Ga₂SeTe₃Tl₂ [No. 42] | PBEsol | mean atomic volume 29.2 Å³/atom
CuGaTe2 [I41/amd] | PBE | mean atomic volume 23.7 Å³/atom
MoN₂Ti [No. 123] | PBE | mean atomic volume 9.9 Å³/atom
Ni₂PdRuSi₄ [No. 6], uniaxial [010] strain of +0.75% | PET-OMAD-S (machine-learned potential) | mean atomic volume 12.9 Å³/atom
LiNaO₆Ta₂ [No. 146] | SevenNet-l3i5 (machine-learned potential) | mean atomic volume 11.7 Å³/atom
Ag₂HgSiTe₄ [No. 121] | PBE+D3 | mean atomic volume 31.3 Å³/atom
TeZn | PBEsol+D3 | mean atomic volume 27.0 Å³/atom [measured: volume 28.22 Å³/atom (diffraction)]
In2Al5As7 [I-4m2], +3% biaxial strain in the (110) plane | PBEsol | mean atomic volume 25.0 Å³/atom
GaIn₄PSb₄ [No. 8] | PBEsol | mean atomic volume 31.3 Å³/atom
C₃GePb₄ [No. 38], (010) biaxial strain, ε = -2% | rev-vdW-DF2 | mean atomic volume 22.5 Å³/atom
SnGeSeTe [R3m] | PBEsol | mean atomic volume 26.3 Å³/atom
As₂BSc [No. 8] | PET-MAD-S 1.6 (machine-learned potential) | mean atomic volume 17.5 Å³/atom